{"compound": "Hf3Zn2Ga10Al", "space_group": "C2, No. 5", "method": "r²SCAN+rVV10", "remark": "with most of the surface rearranged", "{001} Wulff area fraction [%]": 13.8}
{"compound": "berndtite (SnS2)", "space_group": "P-3m1, No. 164", "method": "G0W0 with the Bethe-Salpeter equation (from r²SCAN)", "lowest zero-momentum exciton energy EX (G0W0/BSE) [eV]": 2.70}
{"compound": "Mg2Rh3In(151) surface", "space_group": "Cmmm, No. 65", "method": "r2SCAN", "surface energy per unit area [J m-2]": 1.8}
{"compound": "weberite-type Ho3TaO7", "method": "r2SCAN", "E_f [eV per atom]": -3.8}
{"compound": "Ba2GeSe", "space_group": "Cmcm, No. 63", "method": "r²SCAN+rVV10", "average volume per atom [A^3/atom]": 35}
{"compound": "Na2CdSiO4", "space_group": "I-42m, No. 121", "system": "neutral vacant O site (Va_O)", "method": "r2SCAN", "total magnetic moment change ΔM upon vacancy formation [Bohr magnetons]": 0.00}
{"compound": "GdMg2Cu9", "space_group": "P63/mmc, No. 194", "observed": "saturation moment per atom 0.5833 μB (single crystal, in a saturating field, magnetisation isotherm)", "method": "r2SCAN", "remark": "the magnetic order is undecided", "maximum on-site magnetic moment [Bohr magnetons]": 7.07, "saturation magnetization [T]": 0.00, "modulus of the electron spin polarization P(EF) [%]": 0.00, "lowest energy among non-FM spin configurations, referenced to FM [meV per magnetic atom]": -4}
{"compound": "Sr8Ga8O19", "space_group": "Cm", "system": "(110) surface", "method": "r2SCAN", "surface energy per unit area [J m-2]": 1.1}
{"compound": "CsPrSe2", "space_group": "R-3m, No. 166", "method": "r²SCAN+rVV10", "remark": "4f levels left out", "theoretical band-gap energy [eV]": 2.1}
{"compound": "RuIr3(112) surface", "space_group": "I4/mmm, No. 139", "method": "RPBE", "RPBE adsorption energy of H [eV]": -0.36, "DFT-RPBE OH adsorption energy [eV]": 0.49, "ΔE_H* − ΔE_OH* from RPBE [eV]": -0.85}
{"compound": "MnCo10B3", "space_group": "Fm-3m, No. 225", "method": "r2SCAN", "maximum on-site magnetic moment [Bohr magnetons]": 3.41, "saturation magnetization [T]": 1.46, "modulus of the electron spin polarization P(EF) [%]": 49, "lowest energy among non-FM spin configurations, referenced to FM [meV per magnetic atom]": 17}
{"compound": "MnPd5", "space_group": "Cmmm, No. 65", "method": "r2SCAN", "remark": "the magnetic order is undecided", "magnetization M [μB per atom]": 0.9}